At the DFT (PBEsol) level, Pb₂SrS₃ in P3̄m1, No. 164 (remark: without LO-TO splitting) shows a maximum zone-center phonon frequency (no LO-TO splitting) of 244 1/cm. According to PET-OMAD-S (machine-learned potential), MoSi in P4/nmm, No. 129 (remark: without LO-TO splitting) has a maximum zone-center phonon frequency (no LO-TO splitting) of 363 1/cm. According to DFT (PBEsol), Y₃Fe₂Cd in P4/mmm, No. 123 (remark: without LO-TO splitting) has a maximum zone-center phonon frequency (no LO-TO splitting) of 182 1/cm. According to r2SCAN meta-GGA, Cd₄Hg₂STe₅ in P3m1, No. 156 (remark: without LO-TO splitting) has a maximum zone-center phonon frequency (no LO-TO splitting) of 261 1/cm. At the r2SCAN meta-GGA level, LiIrSe₂ in P3̄m1, No. 164 (lattice fixed to that of LiIrS₂) (remark: without LO-TO splitting) shows a maximum zone-center phonon frequency (no LO-TO splitting) of 376 1/cm. According to DFT (PBEsol), In₂Ga₂AlAs₅ in I4̄m2, No. 119 (remark: without LO-TO splitting) has a maximum zone-center phonon frequency (no LO-TO splitting) of 358 1/cm. According to DFT-LDA, Cu₂ZrP₂ in P3̄m1, No. 164 (remark: without LO-TO splitting) has a maximum zone-center phonon frequency (no LO-TO splitting) of 362 1/cm. According to HSE06+D3(BJ), paraguanajuatite (Bi₂Se₃) ([112̄0] axis strained by +2.4%, remaining dimensions unchanged) (remark: without LO-TO splitting) has a maximum zone-center phonon frequency (no LO-TO splitting) of 186 1/cm. Experiment gives unstrained Bi2Se3 (R-3m) a highest zone-centre phonon of 174.5 cm⁻¹ (single crystal, Raman scattering). According to DFT (PBEsol), V2Ir3Ga in P4/mmm (remark: without LO-TO splitting) has a maximum zone-center phonon frequency (no LO-TO splitting) of 320 1/cm. At the vdW-DF-C09 level, Cs2ZnSnTe4 in I-42m (remark: without LO-TO splitting) shows a maximum zone-center phonon frequency (no LO-TO splitting) of 200 1/cm. According to r2SCAN meta-GGA, RbCuSe in P6₃/mmc, No. 194 (remark: without LO-TO splitting) has a maximum zone-center phonon frequency (no LO-TO splitting) of 182 1/cm. According to PET-OMAD-S+D3(BJ) (machine-learned potential), Mg₂Hg₃Se₃Te₂ in R3m, No. 160 (biaxially strained by +1.5% in the (0001) plane) (remark: without LO-TO splitting) has a maximum zone-center phonon frequency (no LO-TO splitting) of 306 1/cm.